SnSiGe2 (R3m), B(Si) center (site 2 of 2), substituted fraction x = 1/8 by LDA (remark: doubtful: it includes the strain energy of another functional's geometry) -> substitutional energy 1.16 eV
HfZrSi2O8 (I-4m2) by HSE06@PBE -> calculated width of the largest electronic gap close to E_F 6.961 eV, calculated HOMO-LUMO energy gap ΔE_HL 6.961 eV
Ti2MoAl (Fm-3m), (110) surface, slab thickness = 4.4 Å by PBE -> calculated electronic band gap 0.00 eV
YScN2 (P4/mmm), (110) surface, slab thickness = 7.0 Å by HSE06 -> calculated E_g^dir 1.101 eV
HfTiSi4 (Amm2), (010) surface, 3.6 Å film by PBE -> density of electronic states g(E) within roughly 0.2 eV on either side of the Fermi level 0.910 states/eV per atom
InGa2AlO6 (Cm), neutral O vacancy (next to 2 Al, 1 Ga and 1 In), 30-atom cell, from the pure elements by PBEsol -> E_form 4.42 eV
bcc Fe (Im-3m), (111) surface, 10.5 Å film by AM05 -> E_vac − E_F 3.61 eV [measured: work function 4.81 eV (bcc, single crystal, (111) face, photoemission)]
WMoSeTe3 (P-3m1), Bi substituting for Te (site 2 of 3), 1 in 18 by SevenNet-l3i5 (machine-learned potential) (remark: doubtful: it includes the strain energy of another functional's geometry) -> substitutional energy 1.09 eV
Hf3ZrN4 (Pm-3m), O(N) center (next to 6 Hf), substituted fraction x = 1/16 by PBEsol -> substitutional energy -0.87 eV
Sn2SSe (Amm2), sheet, 1 layer by r²SCAN+rVV10 (remark: doubtful) -> electron affinity χ 3.16 eV
InGaO3 (R3c), (11-20) surface, 7.9 Å film by PBE -> calculated electronic band gap 1.45 eV [measured: bulk InGaO3 (β-Ga2O3 type, C2/m): band gap 3.3 eV (approximate)]
KCl, (110) surface slab, ca. 9 Å thick, outermost potassium exchanged for cesium by PBEsol+D3(BJ) -> electron affinity χ 0.86 eV
CsNC (Amm2), V(N)^× center, 36-site supercell by PBEsol -> mean outward relaxation of the nearest neighbours around the defect -0.787 Å, maximum host-atom displacement Δr_max 0.787 Å
Hf2TaC3 (Immm), (001) surface, 14.5 Å film by r2SCAN -> density of electronic states g(E) within roughly 0.2 eV on either side of the Fermi level 0.298 states/eV per atom
NbW2MoSe8 (Pmm2), Ga(W) center (site 2 of 2), substituted fraction x = 1/4 by PBE+D3(BJ) -> a-axis length 3.383 Å, lattice parameter b 12.71 Å, lattice constant c 5.725 Å, average distance from the impurity site to the 6 nearest atoms 2.618 Å, per-atom volume change ΔV/V_0 2.132 %
Ga2Al5PAs6 (Cm) by PET-OMAD-S (machine-learned potential) -> transverse sound velocity v_t of the polycrystalline aggregate 3.054 km/s, θ_D^el 358.5 K
Li2Al2SiGe3O12 (P1) by PBE -> density 3.892 g/cm3, average nearest-neighbour interatomic distance 1.765 Å, a-axis length 5.436 Å, lattice parameter b 6.524 Å, lattice constant c 6.582 Å, average distance between Ge and its 4 nearest neighbours 1.769 Å
TaW2 (Fmmm), (010) surface, slab thickness = 6.9 Å by EAM (force field) -> surface energy σ 2.36 J m-2
GeSi2O6 (C2), Al(Si) center, with 25% aluminum by HSE06 -> calculated width of the largest electronic gap close to E_F 5.144 eV, calculated HOMO-LUMO energy gap ΔE_HL 0.000 eV, net spin magnetic moment per cell 1 μB, maximum spin magnetic moment on a single atom 0.248 μB
Te2Se (C2) by PBE+D3(BJ) -> average volume per atom 29.0 Å^3/atom
α-GeSe (Pnma), sheet, 3 layers by HSE06@PBE -> calculated electronic band gap 1.39 eV [measured: GeSe (Pnma): band gap 1.26 eV (nanostructure, 4 layers, diffuse reflectance)]
Ga3AlN4 (Cm), V(Ga)^× center (site 2 of 3), 32-site supercell by HSE06 -> calculated HOMO-LUMO energy gap ΔE_HL 1.269 eV, net spin magnetic moment per cell 3 μB, maximum spin magnetic moment on a single atom 0.587 μB
rock salt ScP, (001) surface, slab thickness = 15.9 Å by r2SCAN (remark: doubtful: it includes the strain energy of another functional's geometry) -> surface energy σ 0.83 J m-2
RbLiF2 (C2/c) by SevenNet-l3i5 (machine-learned potential) -> average volume per atom 16.7 Å^3/atom [measured: volume 15.92 Å³/atom (diffraction)]
NaSrIn3P4 (P-43m), Pb(Na) center, substituted fraction x = 1/4 by PET-OMat-S+D3(BJ) (machine-learned potential) -> substitutional energy 2.34 eV
Hg2SSe (P3m1), Sb(Hg) center (next to 1 S and 3 Se), substituted fraction x = 1/16 by AM05 (remark: doubtful: it includes the strain energy of another functional's geometry) -> substitutional energy 1.35 eV
Si3C2Ge (C2221) by PBEsol (remark: doubtful: the gap is so narrow that the bands may be inverted) -> m_e* 0.22 m0
Al2InN3 (P-3m1), (10-10) surface, slab thickness = 5.2 Å by PBE -> surface energy σ 2.60 J m-2
alpha-GaF3, V(F)^× center, supercell size: 32 atoms, chemical potential limit: F-rich by PBEsol (remark: doubtful) -> E_form 5.28 eV
In2Ga2STe3 (P3m1) by PBE0 -> calculated width of the largest electronic gap close to E_F 1.606 eV, calculated HOMO-LUMO energy gap ΔE_HL 1.606 eV
ZrSnS4 (P2/m), 2D slab, 1L nanosheet by TPSS (remark: doubtful: it includes the strain energy of another functional's geometry) -> heat of formation -0.96 eV atom⁻¹
K4PtPd (R-3m) by PET-MAD-S 1.6 (machine-learned potential) -> second-order elastic constant C44 8.64 GPa, Poisson's ratio (Voigt–Reuss–Hill average) 0.308, v_L (polycrystal) 2.772 km/s, transverse sound velocity v_t of the polycrystalline aggregate 1.460 km/s, θ_D^el 146.4 K